DFT results

| formula | space group | case | method | remark | result | measured |
|---|---|---|---|---|---|---|
| Ta2SiGe | Pmmm | - | PET-OMAD-S (machine-learned potential) | - | volume 15.9 Å³/atom | - |
| ferroelectric LiNbO3 | R3c | - | GW (G₀W₀@PBE) | - | computed band gap 5.02 eV | band gap 4.0 eV (trigonal) |
| TiNbCo4 | F-43m | Zr on the Nb site, on 1 of 4 sublattice sites | DFT (PBE) | - | lattice constant a 6.706 Å; mean distance from the doped site to its 16 nearest neighbours 2.847 Å; change in volume per atom 1.102 % | - |
| MgCd3S4 | Pm-3m | - | DFT (r2SCAN) | - | volume 19.8 Å³/atom | - |
| MoO3-II | - | W on the Mo site, on 1 of 8 sublattice sites | HSE06@PBE | - | computed widest gap near the Fermi level 3.251 eV; computed gap between filled and empty levels 3.251 eV | MoO3 (Pnma): band gap 3.1 eV (n-type) |
| Ga2AlSbAs2 | Imm2 | - | GLLB-SC | - | computed smallest direct gap 0.612 eV | - |
| SnGe5Si2 | P3m1 | B on the Si site (site 2 of 2), on 1 of 8 sublattice sites | PET-OMAD-S (machine-learned potential) | - | substitution energy 0.92 eV | - |
| CaMnAsBi | I-4m2 | Fe on the Mn site, 1 in every 10, with +3% equibiaxial strain parallel to (001) in the ordered crystal's frame | r²SCAN+rVV10 | doubtful | net spin moment of the cell 0.447 μB; largest spin moment on one atom 4.020 μB | - |
| PtHg2GaPb2 | R-3m | Al on the Ga site, on 1 of 4 sublattice sites | DFT (PBE) | doubtful | substitution energy 0.15 eV | - |
| ZrHf3Al2N2 | P3m1 | Ga substituting for Al (next to 6 Al and 6 Hf), 12.5% Ga | DFT (PBEsol) | - | density of states within about 0.4 eV of the Fermi level 0.341 states/eV per atom | - |
| RhCo2 (001) surface | Immm | 3.8 Å thin film | DFT (PBEsol) | - | surface energy 2.71 J/m2 | - |
| Pb3SSe2 (001) surface | Immm | 12.8 Å thin film | DFT-LDA | - | electron affinity 4.09 eV | - |
| AlBN2 (11-20) surface | P3m1 | 7.1 Å thin film | LAK | - | computed band gap 2.82 eV | - |
| WV3O8 | Pmmm | - | DFT (PBEsol) | - | density of states within about 0.4 eV of the Fermi level 0.532 states/eV per atom; spin polarisation near the Fermi level 66.24 %; largest spin moment on one atom 1.212 μB | - |
| FePt2Ni3 | P4/mmm | - | DFT (PBEsol) | doubtful | Poisson's ratio (Hill average) 0.323 | - |
| Mo2SSeTe2 | P3m1 | Ta on the Mo site (next to 3 S and 3 Te), on 1 of 8 sublattice sites | DFT-LDA | doubtful: it includes the strain energy of another functional's geometry | substitution energy -0.60 eV | - |
| Ga3AlP2As2 (010) surface | Cm | 3.9 Å thin film | HSE06@PBE | - | electron affinity 3.45 eV | - |
| AgCuNiSn | F-43m | - | DFT (PBE) | - | density of states within about 0.2 eV of the Fermi level 0.387 states/eV per atom; mean Fermi velocity 8.515 10⁵ m/s | - |
| InGaSeTe | R3m | sheet, 3 layers | HSE06@PBE | - | computed band gap 0.73 eV | - |
| ThCr2Si2-type BaFe2As2 (101) surface | - | 3.8 Å thin film | DFT (r2SCAN) | doubtful: it includes the strain energy of another functional's geometry | surface energy 1.20 J/m2 | - |
| ScInN2 | P4/mmm | - | DFT (PBEsol) | - | elastic constant C33 310.0 GPa; elastic constant C44 129.9 GPa; Poisson's ratio (Hill average) 0.242; longitudinal speed of sound in a polycrystal 7.370 km/s; transverse speed of sound in a polycrystal 4.298 km/s; elastic Debye temperature 621.6 K | - |
| Pt6GeGaSi | P-6 | - | optB88-vdW | - | density of states within about 0.4 eV of the Fermi level 0.387 states/eV per atom | - |
| Li4La2TlIn | R-3m | Si substituting for Tl, 1 in 4 | DFT (PBEsol) | - | density of states within about 0.4 eV of the Fermi level 0.343 states/eV per atom | - |
| hexagonal close-packed Ni (10-10) surface | - | 17.2 Å thin film | DFT (PBE) | - | net magnetic moment 0.66 μB/atom | - |
| BN | P-6m2 | C on the N site (site 1 of 2), on 1 of 18 sublattice sites | HSE06@PBE | - | computed widest gap near the Fermi level 3.212 eV; computed gap between filled and empty levels 1.593 eV; largest spin moment on one atom 0.177 μB | undoped BN (P-6m2): optical gap 6.04 eV (deep-UV cryogenic micro-photoluminescence of the exciton) |
| HfSiO | P4/nmm | Se substituting for O, 1 in 8 | DFT (PBE) | doubtful: it includes the strain energy of another functional's geometry | substitution energy 3.67 eV | - |
| Al2AsSb (11-20) surface | P3m1 | 8.4 Å thin film | DFT (PBEsol) | - | electron affinity 3.90 eV | - |
| Y3Ru (100) surface | Pnma | 3.6 Å thin film | DFT (PBEsol) | - | computed band gap 0.00 eV | - |
| InGa3Se3S | P3m1 | neutral Se-on-S antisite defect, 32-atom simulation cell, with respect to the elemental phases | MACE-MPA-0+D3(BJ) (machine-learned potential) | - | formation energy 0.09 eV | - |
| ZrPtS2Se2 | P3m1 | neutral Se vacancy (next to 3 Pt), 24-atom cell | r²SCAN+D3(BJ) | - | mean outward shift of the defect site's first shell of neighbours 0.015 Å; largest shift of a host atom 0.048 Å | - |
| 4H-ZnS | P6_3mc | P on the S site (site 2 of 2), on 1 of 16 sublattice sites | DFT (PBEsol) | doubtful: the moment doesn't fit the electron count, so bands are partly filled on this k-mesh | net spin moment of the cell 0.563 μB; largest spin moment on one atom 0.119 μB | - |
| zinc-blende GaSb | F-43m | - | DFT (PBEsol) | - | volume 28.5 Å³/atom | - |